First-principles data

According to DFT-PBEsol, the (11-20) surface of UAuSn (P63/mmc) (7.5 Å film) has a density of states within about 0.2 eV of the Fermi level of 1.472 states/eV per atom, a spin polarisation near the Fermi level of 63.60 % and a largest spin moment on one atom of 2.446 μB.
According to DFT (r2SCAN), the neutral point defect V_Se (4-fold site) in Ca2SnSe4 (Cmmm) (relative to the pure elements, supercell of 28 atoms) has a defect formation energy of 1.63 eV.
When Rb2PdI2Br4 (I4/mmm) is measured, a = 8.409, c = 9.023 Å. At the DFT (r2SCAN) level, Rb2PdI2Br4 (I4/mmm) shows a lattice constant a of 8.411 Å and a lattice constant c of 8.912 Å.
At the DFT (r2SCAN) level, the point defect Fe_Mn in CaMnF6 (Fm-3m) (1 in every 4 substituted) shows a lattice constant a of 8.119 Å, a mean distance from the doped site to its 6 nearest neighbours of 1.830 Å and a change in volume per atom of 0.439 %.
According to DFT (LDA), a LaIrSbO(100) slab (P4/nmm) (6.3-Å-thick slab) has a work function of 3.79 eV.
According to DFT-PBEsol, CaMg6Gd (P-6m2) has a density of states within about 0.4 eV of the Fermi level of 1.055 states/eV per atom, a spin polarisation near the Fermi level of -34.24 % and a largest spin moment on one atom of 7.247 μB.
According to rev-vdW-DF2, an InGa3BP5(11-20) slab (R3m) (7.6-Å-thick slab) has a calculated band gap of 1.08 eV.
According to hybrid DFT (HSE06), Ca substituting for Mg in Sr-åkermanite (Sr2MgSi2O7) (P-421m) (1 in 4) has a lattice constant a of 8.102 Å, a lattice constant c of 5.191 Å, a mean distance from the doped site to its 4 nearest neighbours of 2.177 Å and a change in volume per atom of 2.358 %.
According to PET-OMat-S (machine-learned potential), the neutral point defect V_Ta in HfZr2TaN4 (P3m1) (relative to the pure elements, supercell of 32 atoms) has a defect formation energy of 2.37 eV.
At the B1WC level, the neutral point defect V_Sb in AuSbS2 (P-1) (calculated in a cell of 32 atoms) shows a calculated widest gap near the Fermi level of 1.018 eV, a calculated gap between filled and empty levels of 0.764 eV, a net spin moment of the cell of 1 μB and a largest spin moment on one atom of 0.212 μB.
At the HISS level, the (111) surface of RaF2 (Fm-3m) (11.0 Å film) shows a calculated smallest direct gap of 8.371 eV.
According to TASK, Tl3AsSe2S (Cm) (remark: doubtful) has a hole mass (harmonic mean over directions) of 0.566 m_e.
At the PET-OMat-S (machine-learned potential) level, the point defect Mg_Ag (4-fold site) in Sr2Ag3ZnAl4 (C222) (1 in every 9 substituted) shows a substitution energy of 0.36 eV.
According to hybrid DFT (HSE06), UNi3Pt2 (Imm2) (remark: doubtful: it includes the strain energy of another functional's geometry) has an energy of formation of -0.36 eV/atom.
According to DFT-PBEsol, Tl2ZnSiTe4 (I-42m) has a bulk modulus of 29 GPa.
According to DFT-PBEsol, the neutral point defect V_O (site 3 of 3) in LaCuO3 (P21/c) (relative to the pure elements, supercell of 40 atoms) has a defect formation energy of 1.37 eV.
According to DFT-PBEsol, the point defect As_Co in TaCo2Al (Fm-3m) (1 in every 16 substituted) has a density of states within about 0.4 eV of the Fermi level of 0.648 states/eV per atom, a spin polarisation near the Fermi level of -20.97 %, a net spin moment of the cell of 13.61 μB and a largest spin moment on one atom of 1.001 μB.
At the hybrid DFT (HSE06) level, the (110) surface of ZrIrCoZn (F-43m) (8.7 Å film) shows a density of states within about 0.2 eV of the Fermi level of 0.512 states/eV per atom.
According to MACE-MPA-0 (machine-learned potential), CoCu3Sn6 (P3m1) has an energy of formation of -0.01 eV/atom.
At the hybrid DFT (HSE06) level, Ba3ZnNi2O6 (C2) shows a bulk modulus of 91 GPa.
According to PBEsol+DMFT, a (100) thin film of CoSe2 (roughly 9 Å in thickness, outermost Se sites occupied by Te) has a largest lasting moment of a d shell in the paramagnet of 0.316 μB, a largest instantaneous moment of a d shell of 1.393 μB and a mass enhancement of the quasiparticles of 1.560.
At the r2SCAN+SOC level, the (110) surface of TiSe (Pnma) (9.0 Å film) shows a work function of 4.02 eV.
As measured, V2O4 (α, P21/c) has a formation enthalpy of -341.1 kcal/mol (298 K). According to hybrid DFT (HSE06), paramontroseite VO2 (Pnma) (remark: doubtful: it includes the strain energy of another functional's geometry) has an energy of formation of -2.50 eV/atom.
At the hybrid DFT (HSE06) level, a KTcO3(001) slab (P21/m) (19.6-Å-thick slab) shows a calculated smallest direct gap of 2.521 eV.
According to DFT (LDA), the point defect Ag_Mg (site 1 of 2) in β-MgMoO4 (1 in every 4 substituted) has a net spin moment of the cell of 1 μB and a largest spin moment on one atom of 0.438 μB.
At the BEEF-vdW level, V substituting for Mo (site 2 of 4) in TiMo7 (P4/mmm) (1 in 28) shows a substitution energy of -0.09 eV.
At the vdW-DF2 level, a MgYNi2Ga2(10-10) slab (P-3m1) (3.6-Å-thick slab) shows a density of states within about 0.2 eV of the Fermi level of 0.749 states/eV per atom.
According to DFT (r2SCAN), a neutral N vacancy in ZnHfN2 (I-42d) (32-atom cell) has a net spin moment of the cell of 1 μB and a largest spin moment on one atom of 0.053 μB.
At the hybrid DFT (HSE06) level, Sb substituting for Ta in TaSi4C5 (P3m1) (1 in 4) shows a substitution energy of 3.32 eV.
According to hybrid DFT (HSE06), an InGa2BAs4(010) slab (Cm) (3.9-Å-thick slab) has a mean distance to the nearest neighbour of 2.227 Å, a distance between the film's outermost nuclei of 3.171 Å and a shortest distance between two atoms of 1.978 Å.
At the DFT (r2SCAN) level, a (11-20) thin film of RbBS2 (roughly 8 Å in thickness, outermost Rb sites occupied by K) shows an ionization energy of 4.37 eV.
At the DFT (r2SCAN) level, FeSeO3F (P21/c) (remark: not the ground state) shows a largest spin moment on one atom of 4.061 μB.